Calculated properties

brookite TiO2, uniaxial strain ∥ [001]: +0.8%
functional: GFN1-xTB (tight binding)
V/N: 10 Å3/atom
lab value: unstrained TiO2 (Pbca): volume 10.72 Å³/atom (diffraction)

MnRu2Ga (space group R-3m, rhombohedral)
functional: N12
V/N: 13 Å3/atom

beta-cristobalite SiO2 (space group I-42d, tetragonal)
functional: MACE-MPA-0 (machine-learned potential)
V/N: 16 Å3/atom
lab value: SiO2 (P3221): volume 12.56 Å³/atom (diffraction)

Hf2AlSiGe (space group Imm2, orthorhombic)
functional: BLYP
V/N: 18 Å3/atom

Mg2SiO4 (space group P-3m1, trigonal), +1% equibiaxial strain in (0001)
functional: rigid-ion Morse (force field)
V/N: 11 Å3/atom
lab value: unstrained Mg2SiO4 (Pnma): volume 10.34 Å³/atom (diffraction)

ordered In0.5Ga0.5Se (space group P3m1, trigonal), 1 GPa
functional: r2SCAN+D3(BJ)
V/N: 26 Å3/atom

CaLaAsS (space group R3m)
functional: HISS
V/N: 27 Å3/atom

SeAsPO6F2 (space group P3, trigonal)
functional: HSE06+D3
V/N: 14 Å3/atom